[HSE06 hybrid DFT] tetragonal FeCo8 [I4/mmm], -1% axial strain in the [110] direction: net magnetization = 1.98 μB/atom
[PET-MAD-S 1.6 (machine-learned potential)] Sc6Bi2SbTe3 [C2/m]: volume per atom = 26.1 Å³ per atom
[r2SCAN meta-GGA] orthorhombic Zr6AlCrO2 [Amm2], at 4 GPa: maximum first-shell Zr–neighbour separation r_max = 2.345 angstrom, volumetric change = -2.571 %
[r2SCAN meta-GGA] cubic ordered Mg0.75Cd0.25IrRhAl [P-43m]: lattice parameter a = 6.094 angstrom, mass per unit volume = 10.81 g/cc, ⟨d_NN⟩ = 2.623 angstrom
[AM05] tetragonal La2Mn3ZnSi4 [P-4m2], ferromagnetic: near-Fermi-level density of states (DOS, window half-width ≈ 0.2 eV) = 0.686 states/eV per atom, near-E_F spin polarization = -25.71 %, maximum spin magnetic moment on a single atom = 2.989 μB
[AM05] wolframite-type manganese molybdate (remark: not the ground state): maximum spin magnetic moment on a single atom = 4.281 μB
[HSE12+SOC] CoPtGeSi3 [R3m]: near-Fermi-level density of states (DOS, window half-width ≈ 0.2 eV) = 0.142 states/eV per atom
[BLYP] tetragonal Ru4IrCoSi2 [P-4m2] (remark: doubtful: it includes the strain energy of another functional's geometry): formation energy from the elements = 0.11 eV per atom
[r2SCAN meta-GGA] orthorhombic Sc4AsTeSeS [Imma], Imma site ordering, fraction of unlike pairs = 50%: formation energy from the elements = -1.75 eV per atom
[HSE06 hybrid DFT] chalcopyrite copper aluminum diselenide, +1% axial strain in the [001] direction: computed E_g^dir = 2.297 eV, hole effective mass m_h* harmonically averaged over directions = 0.483 m_e, ΔE vs. the undeformed cell = 0.318 meV atom⁻¹, uniaxial normal stress (compression negative) = 0.529 GPa; vs observed: unstrained CuAlSe2 (I-42d): band gap = 2.67 eV (295 K)
[HSE06 hybrid DFT] orthorhombic ordered Zn0.5Hg0.5S0.75Te0.25 [Pmmm] (remark: doubtful: it includes the strain energy of another functional's geometry): formation energy from the elements = -0.15 eV per atom
[HSE06 hybrid DFT] Ag2ZnSiS4 [Pc]: shortest center-to-vertex distance in the Zn coordination polyhedron = 2.341 angstrom, maximum first-shell Zn–neighbour separation r_max = 2.375 angstrom